DFT results

Crystal, Symmetry, System, Theory, Remark, Volume [Å³ per atom], expt.
MoCo4Cu, #97, -, PBEsol, -, 11.9, -
SmAsO4, I41/a, -0.8% biaxial strain in the (001) plane, HSE12, -, 12.1, -
C2HI5, Pnma, at 1.5 GPa, r²SCAN+D3(BJ), -, 28.6, -
MnO2, Pnnm, -, r2SCAN, -, 9.2, MnO2 (P42/mnm): volume = 9.21 Å³/atom (diffraction)
La2Ni2In, #127, "(100) biaxial strain, ε = +1.2%", MACE-MPA-0 (machine-learned potential), -, 23.0, -
TiMnTe4, #12, "(100) biaxial strain, ε = -0.8%", r²SCAN+rVV10, -, 27.1, -
Sc4ZrAg, P4/mmm, +2.4% biaxial strain in the (001) plane, HSE06, -, 24.1, -
SnPbMg2Se2Te2, #156, -, HSE06, -, 32.0, -
RbKMgSnTe4, #89, -, MACE-MPA-0 (machine-learned potential), -, 38.1, -
CdGa4Sb4Se, #160, "(0001) biaxial strain, ε = -1.6%", r2SCAN, -, 28.2, -
NiPdIn2, #25, -, MACE-MPA-0 (machine-learned potential), -, 16.8, -
Na3TeF, #221, "(001) biaxial strain, ε = +1%", PBEsol, -, 20.6, -
BaSr2CaS4, #65, "(001) biaxial strain, ε = -3%", HSE06, -, 26.6, -
AgMn2SbTe4, #121, -, r2SCAN, not the ground state, 34.4, -
Mo2TiSiC4, #156, -, PET-MAD-S 1.6 (machine-learned potential), -, 12.2, -
MnTe2, R-3m, -, LDA, -, 23.7, MnTe2 (Pa-3): volume = 27.89 Å³/atom (diffraction)